Calculated properties

TiNbO₄ (space group Cmmm), (010)-oriented surface, 13.6 Å film
functional: DFT (r2SCAN)
work function: 4.39 eV

Mo₃S₅Se (space group Cm), 2D slab, 2 layers
functional: DFT (LDA)
remark: doubtful
electron affinity: 4.62 eV

LaYTe₆ (space group Amm2), 2D slab, 2 layers
functional: PBE+D3(BJ)
work function: 4.85 eV

ScInGaN₃ (space group P3m1)
functional: PET-OMat-S (machine-learned potential)
volume: 11.5 Å³ per atom

PtPdSi (space group I-4m2), neutral Pt vacancy, 24-atom cell
functional: r2SCAN+rVV10
density of states within about 0.4 eV of the Fermi level: 0.390 states/eV per atom

half-Heusler TiPtSn (space group F4̄3m)
functional: hybrid DFT (HSE06)
calculated widest gap near the Fermi level: 1.314 eV
calculated gap between filled and empty levels: 1.314 eV

Cu₃Ni (space group Pm3̄m)
functional: DFT-PBEsol
volume: 11.0 Å³ per atom

TlNaF2 (space group R-3m), (11-20) surface, 3.5 Å film
functional: HSE06@PBE
ionization potential: 6.88 eV

ordered Cd₀.₈Hg₀.₂Te (space group Imm2)
functional: DFT-PBE
remark: doubtful: it includes the strain energy of another functional's geometry
energy of formation: -0.40 eV per atom

ordered InP₀.₅As₀.₅ (space group P3m1), (112̄0)-oriented surface, 6.3 Å film
functional: DFT-PBEsol
electron affinity: 4.30 eV

HfSnS₄ (space group P3̄m1), neutral antisite S on the Sn sublattice, 24-atom cell, from the pure elements
functional: PBE+D3(BJ)
defect formation energy: 2.79 eV

ordered Ga₀.₂₅Al₀.₇₅N (space group P4̄3m), neutral interstitial H atom, 32-atom cell
functional: r2SCAN+rVV10
remark: doubtful
net spin moment of the cell: 0.185 μB
largest spin moment on one atom: 0.008 μB

ordered Cd₀.₄Zn₀.₆S₀.₈Te₀.₂ (space group R3m)
functional: PET-OMat-S (machine-learned potential)
lowest optical phonon at the zone centre (negative if imaginary): 27.03 cm⁻¹

B20 RhGe (space group P213)
functional: TPSS
remark: doubtful
density of states within about 0.4 eV of the Fermi level: 0.302 states/eV per atom

CoPt (space group Pmma)
functional: MACE-MPA-0 (machine-learned potential)
energy of formation: -0.08 eV per atom
experimental value: CoPt (P4/mmm): formation enthalpy = -25 kJ/mol (thermochemical compilation)

W₂Ta (space group P3̄m1), Nb-for-Ta substitution, 1 in 9
functional: DFT-PBE
remark: doubtful
substitution energy: 0.04 eV